DFT results

| compound | symmetry | case | method | remark | result | experimental value |
|---|---|---|---|---|---|---|
| Mg5ZnO6 | #115 | - | HSE06 hybrid DFT | - | ΔE_f -2.45 eV atom⁻¹ | - |
| Pd4SO3 | #121 | - | r2SCAN meta-GGA | - | polycrystalline longitudinal sound velocity 5.106 km s⁻¹; polycrystalline transverse sound velocity 2.007 km s⁻¹; Θ_D (elastic) 281.4 K | - |
| MgAl2O4 spinel | - | - | r2SCAN meta-GGA | - | unit-cell edge length a 8.084 angstrom; theoretical density 3.577 g cm⁻³; ⟨d_NN⟩ 1.921 angstrom; shortest distance between aluminum and a neighbouring atom 1.918 angstrom | a = 8.059 Å (spinel, single crystal), density = 3.6 g/cm³ |
| CaCu2 | Imma | on the lattice of CaAu2 | DFT (PBEsol) | without LO-TO splitting | highest-frequency Γ mode without LO–TO splitting 184 cm-1 | - |
| MgMoCu2 | #123 | - | PET-OMat-S (machine-learned potential) | - | ΔE_f 0.13 eV atom⁻¹ | - |
| MoSn2Se6 | #12 | - | DFT-LDA | - | cell volume per atom 22.7 A^3/atom | - |
| scheelite-type BaMoO4 | - | +0.75% equibiaxial strain in (001) | r2SCAN meta-GGA | - | cell volume per atom 16.9 A^3/atom | unstrained BaMoO4 (I41/a): volume = 16.67 Å³/atom (298 K, diffraction) |
| Sb2O3 | #43 | - | DFT-LDA | - | cell volume per atom 21.6 A^3/atom | Sb2O3 (Fd-3m): volume = 17.34 Å³/atom (diffraction) |